{"formula": "cubic CsPbCl3", "sg": "Pm-3m", "xc": "DFT-PBEsol", "volume [Å³/atom]": 35.4, "measured": "volume = 35.22 Å³/atom (diffraction)"}
{"formula": "Sr2NI", "sg": "R-3m", "xc": "PBEsol+D3(BJ)", "volume [Å³/atom]": 25.1, "measured": "volume = 26.69 Å³/atom (150 K, diffraction)"}
{"formula": "ZB indium(III) phosphide", "xc": "MACE-MPA-0+D3(BJ) (machine-learned potential)", "volume [Å³/atom]": 26.0, "measured": "volume = 25.27 Å³/atom (diffraction)"}
{"formula": "boron phosphide", "sg": "P6₃/mmc, No. 194", "xc": "rev-vdW-DF2", "volume [Å³/atom]": 15.9, "measured": "BP (F-43m): volume = 11.77 Å³/atom (diffraction)"}
{"formula": "InAlCTe", "sg": "R3m, No. 160", "xc": "DFT-PBEsol", "volume [Å³/atom]": 20.2}
{"formula": "Si₃Ge", "sg": "P-4m2, No. 115", "xc": "GFN1-xTB (tight binding)", "volume [Å³/atom]": 22.6}
{"formula": "SnZnSe₂", "sg": "R3m, No. 160", "xc": "PBE+D3(BJ)", "volume [Å³/atom]": 26.8}
{"formula": "rhombohedral LaAlO3", "sg": "R-3c", "xc": "LAK", "volume [Å³/atom]": 11.1, "measured": "volume = 11.05 Å³/atom (diffraction)"}
{"formula": "Ga₂PAs", "sg": "P3m1, No. 156", "xc": "DFT-PBEsol", "volume [Å³/atom]": 21.3}
{"formula": "Al7P3As4", "sg": "C2", "xc": "PET-OMat-S (machine-learned potential)", "volume [Å³/atom]": 22.3}
{"formula": "Na₂PdAuPb₂", "sg": "F222, No. 22", "xc": "PET-OMat-S (machine-learned potential)", "volume [Å³/atom]": 24.2}
{"formula": "CsKPdF6", "sg": "F-43m", "xc": "DFT-PBEsol", "volume [Å³/atom]": 18.2}